DFT results

CoRu intermetallic [Cmcm, orthorhombic] | PBEsol | volume 11.7 Å³ per atom
ordered W0.5Mo0.5STe [P3m1, trigonal] | LDA | volume 20.1 Å³ per atom
Sn2GeSiSe8 [Cmm2] | LDA | volume 24.2 Å³ per atom
cinnabar-phase HgSe [P3121] | SevenNet-l3i5 (machine-learned potential) | volume 25.3 Å³ per atom; vs measured: HgSe (F-43m): volume 28.07 Å³/atom (diffraction)
corundum-type V2O3 | PET-OMat-S (machine-learned potential) (remark: doubtful: it relaxed to a cell whose proportions differ from the given one's by over 8%) | volume 10.7 Å³ per atom; vs measured: volume 9.91 Å³/atom (diffraction)
CdSrHg2 [Fm-3m] | PET-OMAD-S (machine-learned potential) | volume 24.9 Å³ per atom
Ba2FeNbO6 [P4/mmm], +0.75% biaxial strain in the (001) plane | MACE-MPA-0 (machine-learned potential) | volume 14.1 Å³ per atom
TiKPCl [R3m, rhombohedral], -4.5% [0001] uniaxial strain | PET-OMat-S (machine-learned potential) | volume 22.9 Å³ per atom